Calculated properties

Q: What does PBEsol+DMFT give for TiTaSe (P4/nmm)?
A: The maximum dynamically screened moment of a d shell in the paramagnetic state is 0.115 μB, the largest instantaneous d-electron local moment is 1.581 μB and the quasiparticle mass enhancement is 1.100.

Experimentally, As2O3 (P21/c) has a volume of 16.56 Å³/atom (diffraction).
Q: What does DFT-PBEsol give for As2O3 (P31c) (remark: doubtful: two programs disagree under PBEsol)?
A: The volume is 15.0 A^3/atom.

Q: What does DFT-PBEsol give for RbMg4Sb3 (P4/mmm) (remark: without LO-TO splitting)?
A: The highest optical phonon frequency at Γ is 273 cm-1.

Q: What does PET-MAD-S 1.6 (machine-learned potential) give for orthorhombic K₂InLiTeSe (I2₁2₁2₁) (in the K₂NaLiTeSe lattice)?
A: The lowest zone-centre optic mode frequency (negative when imaginary) is -107.2 cm-1.